Simulation summary

compound  symmetry  theory  formation energy [eV atom⁻¹]  observed
MgGa2GeP4  Pmn21  r²SCAN  -0.45  -
monoclinic La5S2Se5  C2/m, No. 12  PBEsol  -2.06  -
TiNbAl5Si  P4/mmm  r²SCAN  -0.44  -
LaAsO3  P21/c  HSE06  -2.54  -
tetragonal sodium copper aluminum telluride (NaCuAl2Te4)  I-4, No. 82  r²SCAN+rVV10  -0.54  -
tetragonal intermetallic Ti2FeHg  P4/nmm, No. 129  r²SCAN  -0.08  -
tetragonal Ag2S4SiSr  I-42m, No. 121  r²SCAN+rVV10  -1.02  -
monoclinic mercury cadmium zinc sulfide (Hg2CdZnS4)  P2, No. 3  HSEsol  -0.55  -
orthorhombic barium strontium oxide (Ba2SrO3)  Immm, No. 71  r²SCAN  -2.82  -
trigonal calcium tin telluride (Ca2SnTe3)  P-3m1, No. 164  r²SCAN  -1.34  -
triclinic lanthanum nickel oxide (La15Ni9O32)  P1, No. 1  r²SCAN+U  -2.90  -
monoclinic S15SeSrZn15  Pc, No. 7  r²SCANh  -1.07  -
orthorhombic strontium copper germanide (Sr3Cu2Ge3)  Cmcm, No. 63  r²SCAN  -0.50  -
tetragonal barium mercury sulfide (BaHgS2)  I4/mcm, No. 140  r²SCAN+rVV10  -1.38  -
trigonal IrSe2 (iridium(IV) selenide)  P-3m1, No. 164  r²SCAN  -0.33  -
triclinic Ca4MoNi4O28P7  P1, No. 1  r²SCAN+U  -2.52  -
orthorhombic Al2BaN6Si2Sr  Pmc21, No. 26  HSE06  -1.27  -
triclinic N9Nb8O7  P1, No. 1  r²SCAN  -1.79  -
orthorhombic intermetallic SrCoAl4  Pmma, No. 51  PBEsol  -0.39  -
Bi3SBr7  P3m1  r²SCAN+D4  -0.77  -
triclinic nickel aluminum titanium oxide (NiAl6TiO12)  P-1, No. 2  r²SCAN  -3.06  -
tetragonal nickel zinc nitride (Ni34Zn12N11)  P4/mmm, No. 123  r²SCAN  -0.13  -
tetragonal BaGeO5Sr2  I4/mcm, No. 140  HSE06  -2.60  -
monoclinic yttrium hafnium nitride (Y3Hf4N8)  C2/m, No. 12  r²SCAN  -1.94  -
BaSi  Pnma  r²SCAN  -0.52  BaSi (Cmcm): formation enthalpy -100.2 kJ/mol (powder, Knudsen effusion vapour pressures)
cubic intermetallic LuPdSn  F-43m, No. 216  r²SCAN  -0.89  -
NaOH·H2O  Pca21  r²SCAN+rVV10  -1.29  NaOH(H2O) (Pbca): formation enthalpy -732.7 kJ/mol (298 K)
rhombohedral zinc indium gallium oxide (Zn3InGaO6)  R3m, No. 160  r²SCAN  -1.79  -
Cu3Ge2Nb2O12  Pn-3  r²SCANh  -1.88  -
monoclinic Y2Se3 (diyttrium triselenide)  C2/m, No. 12  r²SCAN+rVV10  -2.14  -
Ti2W3N5  C2  r²SCAN  -1.05  -
Ag20Bi3RhF32  I-42m  r²SCAN  -1.49  -